First-principles data

1. LaAgO2 (R-3m, No. 166): MS2 (remark: doubtful) hole conductivity effective mass (directional harmonic mean) 2.136 m0
2. MgPbGe2N4 (Cm, No. 8), at 4 GPa: revTPSS (remark: doubtful) hole conductivity effective mass (directional harmonic mean) 0.672 m0
3. BaSrTi2O6 (Amm2), on the lattice of BaSrHf2O6: r2SCAN+rVV10 hole conductivity effective mass (directional harmonic mean) 1.405 m0
4. Cu2CdTiTe4 (I-42m), -0.5% uniaxial strain along [110]: DFT-PBE (remark: doubtful: the gap is so narrow that the bands may be inverted) hole conductivity effective mass (directional harmonic mean) 1.138 m0
5. Sc2InAlN4 (Cmmm), -1% uniaxial strain along [100]: DFT-PBE hole conductivity effective mass (directional harmonic mean) 0.311 m0, strain energy per atom 1.305 meV/atom, σ_uniaxial (tensile > 0) -3.592 GPa
6. YTaO4 (P-4m2, No. 115): DFT-r2SCAN (remark: doubtful) hole conductivity effective mass (directional harmonic mean) 1.377 m0
7. CsTlF3 (Fm-3m, No. 225): DFT (LDA) hole conductivity effective mass (directional harmonic mean) 0.897 m0
8. MgSn3O4 (P4mm, No. 99): rev-vdW-DF2 hole conductivity effective mass (directional harmonic mean) 1.002 m0
9. BaSrHfSnO6 (F-43m, No. 216): DFT (LDA) (remark: doubtful) hole conductivity effective mass (directional harmonic mean) 1.149 m0
10. Cs3PBr6 (Fm-3m, No. 225): vdW-DF-cx hole conductivity effective mass (directional harmonic mean) 0.553 m0
11. BiSb5Se3Te6, sheet, -0.75% uniaxial strain along a shortest lattice vector: DFT-PBEsol (remark: doubtful: the k-points may have missed a band edge, or a crossing of bands) hole conductivity effective mass (directional harmonic mean) 0.354 m0
12. NiPS3 (C2/m), +1% biaxial strain in the (001) plane: rev-vdW-DF2 hole conductivity effective mass (directional harmonic mean) 0.786 m0, highest spin moment of any atom 1.048 μB, strain energy per atom 1.828 meV/atom, average in-plane normal stress (+ tensile, − compressive) 1.739 GPa [experiment: unstrained NiPS3 (C2/m): ordered moment = 1.05 μB (for Ni, by neutron diffraction)]
13. CdHg5Te6 (C2), +3% biaxial strain in the (001) plane: DFT (LDA) (remark: doubtful: the gap is so narrow that the bands may be inverted) hole conductivity effective mass (directional harmonic mean) 0.545 m0
14. ScInGaN3 (P3m1, No. 156): AM05 hole conductivity effective mass (directional harmonic mean) 0.674 m0
15. HgZnC2O6 (R-3, No. 148): DFT-PBE hole conductivity effective mass (directional harmonic mean) 1.832 m0
16. ordered Sn0.5Ge0.5S (Pmn2_1, No. 31): DFT-PBE hole conductivity effective mass (directional harmonic mean) 0.362 m0
17. CdMgZn2Se4 (P-42m), +2.4% biaxial strain in the (110) plane: DFT-PBE hole conductivity effective mass (directional harmonic mean) 0.262 m0, strain energy per atom 8.032 meV/atom, average in-plane normal stress (+ tensile, − compressive) 2.129 GPa
18. KYS2 (R-3m, No. 166), +1.5% uniaxial strain along [11-20]: LAK hole conductivity effective mass (directional harmonic mean) 0.662 m0
19. Ba2ZrPbO6 (P4/mmm, No. 123): DFT (LDA) (remark: doubtful) hole conductivity effective mass (directional harmonic mean) 1.429 m0
20. Cu2InAlTe4 (I-4, No. 82), +1.2% uniaxial strain along [110]: DFT (LDA) hole conductivity effective mass (directional harmonic mean) 0.128 m0
21. Sc3InN4 (C2/m), +1.5% biaxial strain in the (001) plane: DFT-PBE hole conductivity effective mass (directional harmonic mean) 0.565 m0, strain energy per atom 5.792 meV/atom, average in-plane normal stress (+ tensile, − compressive) 5.200 GPa
22. Hf3GeO8 (P-43m, No. 215), +2% biaxial strain in the (111) plane: vdW-DF (remark: doubtful) hole conductivity effective mass (directional harmonic mean) 2.012 m0
23. Pb2SbTaS6 (C2/m, No. 12): LAK (remark: doubtful) hole conductivity effective mass (directional harmonic mean) 0.542 m0
24. SnS2 (Fd-3m, No. 227), -1.6% uniaxial strain along [111]: DFT-PBE hole conductivity effective mass (directional harmonic mean) 0.768 m0